At the GGA-PBEsol level, CaCu2As2 (space group P4/nmm) (remark: doubtful) shows an absorption index k at 589 nm of 2.092.
According to GGA-PBEsol, LaPtSbO6 (space group P312) has a V/N of 13.8 Å³ per atom.
At the GGA-PBEsol level, K4Au4SnPb (space group C2) shows a V/N of 29.5 Å³ per atom.
According to rev-vdW-DF2, ZrMnNi4Te6 (space group Pm) has a magnetic moment of 0.14 μB/atom.
According to PET-MAD-S 1.6 (machine-learned potential), Rb2GeClBr5 (space group I4mm) ((001) in-plane biaxial strain of +2.4%) has a strain energy of 1.695 meV/atom and an average in-plane stress (tensile positive) of 0.346 GPa.
At the rMS-RPBEl level, TaFe2 (space group Fd-3m) shows a V/N of 12.9 Å³ per atom.
According to GAM, In2SnS (space group I-42d) ((001) in-plane biaxial strain of +1.5%) has a V/N of 35.1 Å³ per atom.
According to GGA-PBEsol, Cr3Pt4Cu (space group P4/mmm) (remark: not the ground state) has a calculated band gap of 0.00 eV.
At the r²SCAN level, Au2ZnGa3 (space group P-4m2) shows a ρ of 9.938 g/cm^3 and an average nearest-neighbour interatomic distance of 2.629 Å.
At the GGA-PBEsol level, Zn2GeO4 (space group I-42d) (at 2.5 GPa) shows a V/N of 11.8 Å³ per atom. When Zn2GeO4 (R-3) at ambient pressure is measured, the volume is 13.41 Å³/atom (diffraction).
According to GGA-PBEsol, Ti2MnIr2CoAl2 (space group P-4m2) has a formation energy of -0.79 eV/atom.
At the r²SCAN level, Ca3Au2Zn2Sb4 (space group P-3m1) ((0001) in-plane biaxial strain of +2.4%) shows a density of states within about 0.4 eV of the Fermi energy of 0.096 states/eV per atom, a strain energy of 13.09 meV/atom and an average in-plane stress (tensile positive) of 3.147 GPa.
According to AM05+U+SOC, LaCoAlGa (space group Cmc21) (on the lattice of YCoAlGa) has a density of states within about 0.2 eV of the Fermi energy of 0.529 states/eV per atom.
At the r²SCAN level, BeAg2PbTe4 (space group Ama2) shows a V/N of 31.4 Å³ per atom.
At the GGA-PBEsol level, C4H12CdI2N4S4 (space group Fdd2) (remark: doubtful: it includes the strain energy of another functional's geometry) shows a formation energy of -0.24 eV/atom.
At the AM05 level, FePt4Zn (space group P4/mmm) (-4.5% biaxial strain in the (001) plane) shows a density of states within about 0.2 eV of the Fermi energy of 0.616 states/eV per atom, a spin polarisation of the electronic states near the Fermi level of -13.33 % and a maximum atom-resolved spin moment of 2.830 μ_B.
According to r²SCAN, BaNb2O6 (space group Pmma) has a V/N of 14.1 Å³ per atom. Measurements on BaNb2O6 (P21/c) find a volume of 13.86 Å³/atom (diffraction).
At the optB88-vdW level, TiIr4Ge3 (space group I4/mmm) (remark: doubtful: it includes the strain energy of another functional's geometry) shows a formation energy of -0.18 eV/atom.
According to r²SCAN, La2Cu2O5 (space group Pbam) ((100) in-plane biaxial strain of +0.8%) has a lattice parameter along the a axis of 5.391 Å, a b lattice parameter of 10.59 Å, a lattice parameter c of 3.926 Å, a ρ of 7.187 g/cm^3, an average nearest-neighbour interatomic distance of 2.034 Å and a min. Cu–1NN distance of 1.893 Å. Experimentally, La2Cu2O5 (Pbam) has a = 5.546, b = 10.472, c = 3.88 Å (296 K, diffraction, on the paper's own axes).
According to GGA-PBEsol, Sr6IrO (space group P-31m) has an elastic constant C33 of 59.97 GPa, an elastic constant C44 of 5.07 GPa, an isotropic Poisson ratio (VRH) of 0.321, a longitudinal sound velocity vl (polycrystalline) of 2.642 km/s, an isotropic aggregate VS of 1.356 km/s and an elastic-constant Debye temperature TD of 134.2 K.
According to rev-vdW-DF2, h-GaTe (under 6 GPa pressure) has a V/N of 26.5 Å³ per atom. When GaTe (C2/m) at ambient pressure is measured, the volume is 29.94 Å³/atom (diffraction).
At the r²SCAN level, Cd4SnSiO8 (space group P2/m) (under 4.5 GPa pressure) shows a lattice parameter along the a axis of 5.522 Å, a b lattice parameter of 3.048 Å, a lattice parameter c of 9.650 Å, a ρ of 7.409 g/cm^3, an average nearest-neighbour interatomic distance of 2.022 Å and a min. Sn–1NN distance of 2.047 Å.
At the PET-OMat-S (machine-learned potential) level, Ba2CoNiN2 (space group Pmmm) shows an elastic-constant Debye temperature TD of 304.8 K.
According to r²SCAN+D3(BJ), Xe (space group P63/mmc) (under 3 GPa pressure) has a V/N of 44.1 Å³ per atom.
At the GGA-PBEsol level, CoRh3Sb4S4 (space group R3) shows a V/N of 17.5 Å³ per atom.
According to r²SCAN+D3(BJ), CuIrCl6 (space group C2/m) (remark: doubtful: it includes the strain energy of another functional's geometry) has a formation energy of -0.62 eV/atom.
At the r²SCAN level, tetragonal BaWO4 (uniaxial [001] strain of -1.2%) shows a calculated band gap of 5.13 eV.
At the GGA-PBEsol level, MnHg3Se4 (space group P-43m) ((111)-plane biaxial strain: +1%, cell clamped out of plane) shows an average in-plane stress (tensile positive) of 1.142 GPa.
According to PET-OMat-S (machine-learned potential), CoNi3Cu2 (space group P3m1) (remark: without LO-TO splitting) has a top zone-centre optical mode of 289 cm^-1.
At the r²SCAN level, CaNiF5 (space group Immm) shows a maximum atom-resolved spin moment of 0.791 μ_B.
At the PET-OMat-S (machine-learned potential) level, K2AgBr7 (space group I4/mmm) (remark: without LO-TO splitting) shows a top zone-centre optical mode of 242 cm^-1.
At the PET-MAD-S 1.6 (machine-learned potential) level, Cu3AlGa2Te6 (space group Cm) (ordering with Cm symmetry, 53% of pairs unlike) shows a V/N of 27.5 Å³ per atom.